Simulation summary

Q: What does DFT-r2SCAN give for BeLi₂GeS₄ [#82]?
A: The modulus of rigidity (G) is 27 GPa and the E-modulus is 69 GPa.

Q: What does DFT-r2SCAN give for Cr₂CuCl₆ [#8]?
A: The enthalpy of formation is -1.3 eV per atom.

Task: estimate the DFT-r2SCAN result for VP2O7 [Fdd2].
Answer: B0 50 GPa

Task: estimate the r2SCAN+rVV10 result for Mo₂WNb₂O₁₄ [#15].
Answer: V/N 14 Å³/atom

Task: estimate the r2SCAN+rVV10 result for MgSe [#87].
Answer: V/N 21 Å³/atom

Task: estimate the DFT-HSE06 result for KCa7GaSn6Te7O42 [P3].
Answer: computed bandgap 4.5 eV

Q: What does DFT-r2SCAN give for Pt₂Sr₃O₇ [#36]?
A: The V/N is 13 Å³/atom.

Q: What does DFT-r2SCAN give for Pt₉Rh₇Ta₄ [#123]?
A: The modulus of rigidity (G) is 119 GPa and the E-modulus is 312 GPa.

Q: What does r2SCAN+U+rVV10 give for VSbO₅ [#62]?
A: The mass density is 4.42 g/cm3 and the formation energy with respect to competing phases is -14 meV atom⁻¹.

Task: estimate the DFT-r2SCAN result for AlRe₄V₃ [#139].
Answer: enthalpy of formation -0.4 eV per atom

Q: What does DFT-r2SCAN give for Li6Ba8Ca2NF23 [I4/mmm]?
A: The enthalpy of formation is -3.6 eV per atom.

Task: estimate the HSE06+D3 result for AgRbTe [#129].
Answer: computed lowest direct bandgap 1.76 eV, computed band gap with SOC 1.48 eV, mass density 5.87 g/cm3 and formation energy with respect to competing phases 9 meV atom⁻¹

Task: estimate the DFT-r2SCAN result for the (001) surface of beta′-MoO3 [P21/c].
Answer: E_surf 0.3 J/m²

Q: What does the study of adsorption in HSE06 (starting from r2SCAN's structures) give for Hf₁₇Ge₁₈ (001) [#4] (remark: on one of two sides that nearly tie)?
A: The H adsorption energy (HSE06) is -0.22 eV and the difference in adsorption energies (H minus N) at the HSE06 level is 0.76 eV.

Q: What does HSEsol give for GdHg16Be3PSe19 [P1]?
A: The V/N is 26 Å³/atom.

Q: What does DFT-HSE06 give for Zn2Sn2AsP3 [C2]?
A: The enthalpy of formation is -0.3 eV per atom.

Task: estimate the r2SCAN+rVV10 result for Cu₃Cs₂O₂Br [#164].
Answer: computed bandgap 1.8 eV

Q: What does DFT-r2SCAN give for Au₁₂Cu₅₆Si₉ (0001) [#148]?
A: The workfunction is 5.0 eV.

Q: What does DFT-r2SCAN give for a dilute Cu dopant in Ta₄Hf₂C₅ [#15]?
A: The solution energy of Cu relative to its pure element is 3.23 eV, the copper solution energy E_sol at saturation is 3.23 eV, the Cu-induced volume change per dopant atom is -1.4 Å³ and the enthalpy of solution at saturation relative to that from the pure element is 0.00 eV.

Task: estimate the DFT-r2SCAN result for Sc₇Au₆AgO₁₄ (12̄10) [#2].
Answer: E_surf 1.0 J/m²

Q: What does r2SCAN+U give for V₂CuO₆ [#14]?
A: The mass density is 4.15 g/cm3 and the formation energy with respect to competing phases is 8 meV atom⁻¹.

Task: estimate the DFT-r2SCAN result for TiMo2In [P4/nmm].
Answer: V/N 18 Å³/atom

Task: estimate the DFT-HSE06 result for MgSnN2 [P3m1].
Answer: computed bandgap 2.5 eV
Measurements on MgSnN2 (alloy, Fm-3m) find a band gap of 2.3 eV.

Q: What does DFT-r2SCAN give for Sn₃NiCo₂ [#191]?
A: The mass density is 8.62 g/cm3, the formation energy with respect to competing phases is 55 meV atom⁻¹, the cohesive energy is 3.96 eV per atom and the D(EF) is 0.55 per eV per atom.